First-principles data

Calculations on the (111) face of cuprite dicopper oxide (9.7 Å thick film) with r2SCAN yield a mean distance to the nearest neighbour of 1.839 Å, a distance between the film's outermost nuclei of 8.695 Å and a shortest distance between two atoms of 1.813 Å.
With PBE, we obtain for a neutral Ga vacancy (site 3 of 3) in InGaN2 in P3m1 (36-atom cell) a mean outward shift of the defect site's first shell of neighbours of 0.394 Å and a largest shift of a host atom of 0.425 Å.
With r2SCAN+D3(BJ), we obtain for BaSrZn<sub>2</sub>O<sub>2</sub>S<sub>2</sub> in Amm2, No. 38 a bulk modulus of 73 GPa.
Calculations on Te at the As position in w-boron monoarsenide (1/18 substitution) with LDA yield a calculated widest gap near the Fermi level of 0.988 eV and a calculated gap between filled and empty levels of 0.000 eV. When undoped BAs (cubic (zinc blende), F-43m) is measured, the band gap is 1.82 eV (single crystal, 300 K, UV-visible absorption).
With PBEsol, we obtain for the (100) face of C54 titanium digermanide in Fddd, No. 70 (11.2 Å thick film) a calculated band gap of 0.00 eV. In the lab, bulk TiGe2 (Fddd) shows a band gap of 0 eV (metallic, no gap).
Calculations on the (10-10) face of PtAu in R-3m, No. 166 (6.5 Å thick film) with PET-MAD-S 1.6 (machine-learned potential) yield a surface energy of 1.40 J/m2.
Calculations on the (110) face of Mg<sub>3</sub>ZnO<sub>4</sub> in P4/mmm, No. 123 (4.2 Å thick film) with PBE+D3(BJ) yield an ionization energy of 4.91 eV.
Calculations on the (001) surface of HfSe2 in P21/c (6.5 Å film) with r2SCAN (remark: doubtful: it includes the strain energy of another functional's geometry) yield a surface energy of 0.43 J/m2.